## trigonal Cl6 Cs1 Mn1 V1 (#149)
GGA-PBEsol results
volume per atom: 29.7 A^3/atom

## tetragonal S3 Sr1 (#113)
PET-MAD-S 1.6 (machine-learned potential) results
volume per atom: 22.6 A^3/atom

## stannite Cu2ZnSnS4
GGA-PBEsol results
volume per atom: 19.4 A^3/atom
expt.: Cu2ZnSnS4 (I-4): volume 20.02 Å³/atom (293 K, diffraction)

## rhombohedral I3 Y1 (#148)
r²SCAN+D3(BJ) results
volume per atom: 42.8 A^3/atom
expt.: volume 42.23 Å³/atom (293 K, diffraction)

## orthorhombic Al1 Cu1 Sc1 Sn1 (#47)
MACE-MPA-0 (machine-learned potential) results
volume per atom: 18.0 A^3/atom

## cubic Ba1 Ge1 Si1 (#198)
PET-OMAD-S (machine-learned potential) results
volume per atom: 26.0 A^3/atom

## ZnCu (Fd-3m)
SevenNet-0 (machine-learned potential) results
volume per atom: 13.1 A^3/atom
expt.: ZnCu (Pm-3m): volume 12.77 Å³/atom (diffraction)

## KIO3 (Pmn21)
r²SCAN results
volume per atom: 17.6 A^3/atom
expt.: KIO3 (P1): volume 17.76 Å³/atom (diffraction)

## TaNi2Al2Ge (I4/mmm)
GGA-PBEsol results
volume per atom: 13.2 A^3/atom

## tetragonal Ag4 Cu1 La5 (#123)
PET-MAD-S 1.6 (machine-learned potential) results
volume per atom: 26.5 A^3/atom

## hexagonal As1 Hf1 Pd1 (#189)
SevenNet-0 (machine-learned potential) results
volume per atom: 17.3 A^3/atom

## monoclinic La3 Lu4 O12 Y1 (#6)
MACE-MPA-0 (machine-learned potential) results
volume per atom: 14.4 A^3/atom

## monoclinic ordered GaSe0.25S0.75 (#12)
rVV10 results
volume per atom: 23.3 A^3/atom

## hexagonal C2 Ga1 Ge1 V4 (#187)
r²SCAN+D3(BJ) results
volume per atom: 11.6 A^3/atom

## rhombohedral Al1 Ga3 Se8 Zn2 (#166)
GGA-PBEsol results
volume per atom: 21.5 A^3/atom

## monoclinic Mg1 Te3 Zn2 (#9)
r²SCAN results
volume per atom: 30.3 A^3/atom